Task: estimate the r2SCAN result for InSrLi6 in R-3m, #166.
Answer: mean atomic volume 24.7 Å³ per atom

Task: estimate the r2SCAN result for GeSiS4 in I-4, #82.
Answer: mean atomic volume 23.3 Å³ per atom

Q: What does r2SCAN give for Al4Sc5Ca in P4/mmm, #123?
A: The mean atomic volume is 21.7 Å³ per atom.

Q: What does r2SCAN+rVV10 give for LaCs3I4Br2 in P21/c, #14?
A: The mean atomic volume is 50.0 Å³ per atom.

Q: What does r2SCAN+rVV10 give for Ca2RbCsF6 in Fm-3m, #225?
A: The mean atomic volume is 17.7 Å³ per atom.

Q: What does r2SCAN+U give for NiAgKF6 in F-43m, #216?
A: The mean atomic volume is 13.3 Å³ per atom.

Q: What does r2SCAN give for CuPd2Mg in Fm-3m, #225?
A: The mean atomic volume is 14.2 Å³ per atom.

Q: What does PBEsol give for GaBa2Si3 in P-6m2, #187?
A: The mean atomic volume is 25.0 Å³ per atom.

Q: What does r2SCAN give for RuTcMg2B2 in F222, #22?
A: The mean atomic volume is 13.3 Å³ per atom.

Q: What does PBEsol give for Li5Pt4 in P-3m1?
A: The mean atomic volume is 13.8 Å³ per atom.

Q: What does r2SCAN+rVV10 give for CaKICl2 in Cmcm, #63?
A: The mean atomic volume is 31.3 Å³ per atom.

Task: estimate the r2SCAN result for LuAsO4 in I41/amd.
Answer: mean atomic volume 12.7 Å³ per atom
Experimentally, it has a volume of 12.53 Å³/atom (diffraction).